DFT results

Task: estimate the GGA-PBE result for Li2GaSb [Fm-3m, No. 225].
Answer: volume 19 Å³/atom

Q: What does Stillinger-Weber (force field) give for ordered Cd0.5Zn0.5Se0.5Te0.5 [R3m, No. 160]?
A: The volume is 28 Å³/atom.

Q: What does PET-OMat-S (machine-learned potential) give for Nb4AlGaC2 [P-3m1] (2 + 2 superlattice)?
A: The formation energy is -0.5 eV/atom.

Q: What does DFT-LDA give for HfSSe [P6_3mc, No. 186]?
A: The volume is 22 Å³/atom.

Q: What does LAK give for K2La2BiSb [Imm2] (1 + 1 superlattice) (remark: doubtful: it includes the strain energy of another functional's geometry)?
A: The formation energy is -0.6 eV/atom.

Task: estimate the optB88-vdW result for a 2D sheet of gallium monosulfide (two layers, turned 180°, S over Ga).
Answer: ionization energy 6.0 eV

Task: estimate the MS2 result for a 2D sheet of Bi2SeTe2 (remark: doubtful: it includes the strain energy of another functional's geometry).
Answer: formation energy -0.2 eV/atom

Q: What does GW (G₀W₀@PBE) give for wurtzite gallium mononitride?
A: The calculated band gap is 2.8 eV.
Experiment gives GaN (P63mc) a band gap of 3.44 eV (2H, direct).

Task: estimate the r²SCAN result for CoNiGeSi [Pmm2, No. 25].
Answer: formation energy -0.2 eV/atom

Q: What does MACE-MPA-0 (machine-learned potential) give for ordered Cd0.5Mg0.25Zn0.25S0.5Se0.5 [P3m1, No. 156] (1 + 1 superlattice)?
A: The shear modulus (Hill average) is 17.02 GPa, the Young's modulus (Hill average) is 45.74 GPa, the elastic constant C11 is 72.00 GPa, the elastic constant C12 is 41.03 GPa, the elastic constant C13 is 30.98 GPa and the elastic constant C33 is 89.70 GPa.

Q: What does PBE0 give for HfSnGeSiO8 [Cmm2, No. 35] (1 + 1 superlattice)?
A: The calculated band gap is 4.8 eV.

Task: estimate the GGA-PBEsol result for InB2P2As [I-4m2, No. 119].
Answer: lattice constant a 3.488 Å, lattice constant c 15.90 Å, density 4.693 g/cm³, mean distance to the nearest neighbour 2.115 Å and mean distance from In to its 4 nearest neighbours 2.472 Å

Task: estimate the GGA-PBE result for ordered Ta0.5Nb1.5CN [Pmm2, No. 25] (1 + 1 superlattice).
Answer: volume 11 Å³/atom

Task: estimate the DFT-LDA result for Pb [Fm-3m].
Answer: Drude plasma energy (mean over directions) 9.703 eV and resistivity times mean free path, ρλ (mean over directions) 7.900 10⁻¹⁶ Ω m²
In experiments on it, the plasma energy is 7.36 eV (from a Drude fit to permittivity).

Task: estimate the PBE+D3(BJ) result for a sheet of MoSeTe (two layers, turned 180°, Te over Se).
Answer: calculated smallest direct gap 0.818 eV

Task: estimate the EAM (force field) result for CoPtCu2 [P4mm, No. 99].
Answer: bulk modulus 150 GPa